Calculated properties

formula	space group	system	functional	remark	result	experiment
Ti2Sn3SSe9	P1	P substituting for Se (site 6 of 9), 1 in 18	rVV10	-	lattice constant a 3.760 Å; lattice constant b 6.998 Å; lattice constant c 14.76 Å; mean distance from the doped site to its 3 nearest neighbours 2.653 Å; change in volume per atom -1.276 %	-
Sc4CSn2	I4/mmm	(001) surface, 14.8 Å film	MS0	doubtful: the gap is so narrow that the bands may be crossed or inverted	calculated smallest direct gap 0.121 eV	-
Rh2PtIn	I4/mmm	(100) surface, 8.0 Å film	HISS	doubtful: it includes the strain energy of another functional's geometry	surface energy 1.83 J/m²	-
Cu3Ag2	P4/nmm	-	DFT (r2SCAN)	-	density of states within about 0.4 eV of the Fermi level 0.285 states/eV per atom	-
zinc selenide	R3m	-	hybrid DFT (HSE06)	-	calculated widest gap near the Fermi level 2.452 eV; calculated gap between filled and empty levels 2.452 eV	ZnSe (zincblende, F-43m): band gap 2.67 eV
GaAgAu2Sc4	R-3m	neutral Ag vacancy defect (VAg), 32-atom supercell, elemental reference states	DFT (PBEsol)	-	formation energy 1.12 eV	-
Ru5Ti4Ge	P4/mmm	(101)-oriented surface, d_slab = 9.0 Å	MACE-MPA-0 (machine-learned potential)	-	surface energy 2.73 J/m²	-
CuGdO2	R-3m	(11-20)-oriented surface, d_slab = 7.2 Å	HISS	-	ionization energy 5.08 eV	-
zirconia	P4_2/nmc	Mn-on-Zr substitution (MnZr), 1 in every 8 substituted	DFT (PBEsol)	-	net spin moment of the cell 3 μB; largest spin moment on one atom 2.551 μB	-
Pb7GaS4Te4	Cm	near pair	DFT (PBEsol)	doubtful: the reference from which the result counts may be unsound	interaction energy of the pair (negative for attraction) -0.159 eV	-
Co4CaAs2	P4_2/mnm	-	HISS	-	density of states within about 0.4 eV of the Fermi level 0.308 states/eV per atom; spin polarisation near the Fermi level -29.84 %	-
AgAl	P4/mmm	-	EAM (force field)	-	volume 16.7 Å³ per atom	AgAl (R-3m): volume 17.18 Å³/atom (diffraction)
Sn3Si4	C2/m	neutral Sn-on-Si antisite (SnSi) (site 4 of 4), Si-rich environment, 42 atoms per supercell	DFT (r2SCAN)	-	formation energy -0.81 eV	-
LaTaGe	-	(100) film, about 8 Å thick (on the ordered crystal's own axes)	hybrid DFT (HSE06)	-	calculated band gap 0.00 eV	-
AcCN2F	P2_1/m	(010)-oriented surface, d_slab = 12.3 Å	r2SCAN+SOC	-	ionization energy 4.71 eV	-
NiWP	P-62m	-	hybrid DFT (HSE06)	-	volume 12.1 Å³ per atom	-
NbHf2Te6	C2/m	-	optB88-vdW	-	volume 31.3 Å³ per atom	-
Sn2Ge3SeTe4	Imm2	(100)-oriented surface, d_slab = 4.2 Å	DFT (PBEsol)	-	electron affinity 3.99 eV	-
RhNb	Pmma	-	hybrid DFT (HSE06)	doubtful: it includes the strain energy of another functional's geometry	formation energy -0.54 eV per atom	-
Cu3Ni2Pt	Cm	(010)-oriented surface, d_slab = 3.9 Å	HSE03	doubtful	work function 4.42 eV	-
CuCs5Sb2	R-3m	(11-20)-oriented surface, d_slab = 9.5 Å	hybrid DFT (HSE06)	-	electron affinity 1.80 eV	-
Pd4RhSc5	P4/mmm	-	r2SCAN+SOC	-	density of states within about 0.4 eV of the Fermi level 0.626 states/eV per atom	-
CoIrTi6	I4/mmm	(100)-oriented surface, d_slab = 10.6 Å	DFT (PBEsol)	-	magnetic moment 0.00 μB per atom	-
WMo4N5	P-6m2	neutral N vacancy (site 2 of 3), 40-atom cell	DFT (r2SCAN)	-	density of states within about 0.4 eV of the Fermi level 0.499 states/eV per atom	-